Calculations on rock-salt ScAs with DFT (PBE) yield a volume per atom of 21 Å3/atom. In the lab, it shows a volume of 20.39 Å³/atom (diffraction).

With TPSS, we obtain for CrFeAl2Ge2 (space group P-4m2) (+3% biaxial strain in the (100) plane) an electronic DOS in a window of about ±0.2 eV centered on the Fermi energy of 0.430 states/eV per atom, a spin polarization ratio near the Fermi energy of -39.33 % and a largest atomic spin magnetic moment of 1.872 Bohr magnetons.

Calculations on LiFe₆SnGe₃ (space group #160) ((0001) in-plane biaxial strain of -2.4%, no out-of-plane cell relaxation) with DFT (PBEsol) yield a spin polarization ratio near the Fermi energy of -55.50 %, a strain-induced change in total energy of 18.92 meV per atom and an avg. in-plane stress (+ = tension) of -10.96 GPa.

With PET-OMat-S (machine-learned potential), we obtain for GaSc₃O₆ (space group #146) (biaxially strained by +1% in the (0001) plane) a volume per atom of 12 Å3/atom.

With DFT (PBE), we obtain for LiPSe₂ (space group #9) (at the lattice parameters of LiAsSe₂) (remark: doubtful) an electron band mass of 0.39 m0.

Calculations on Ag₃Cu₃N₂ (space group #115) (uniaxially strained by -1.5% along [110]) with DFT (r2SCAN) yield a calculated band gap of 0.6 eV.

Calculations on WSnSe4 (space group P3m1) with PET-MAD-S 1.6 (machine-learned potential) (remark: doubtful: it includes the strain energy of another functional's geometry) yield an E_f of -0.3 eV/atom.

With DFT (PBE), we obtain for Ni₂HgSi (space group #123) (at a pressure of 12 GPa) an electronic DOS in a window of about ±0.2 eV centered on the Fermi energy of 0.335 states/eV per atom and an avg. Fermi velocity v_F of 6.421 10⁵ m/s.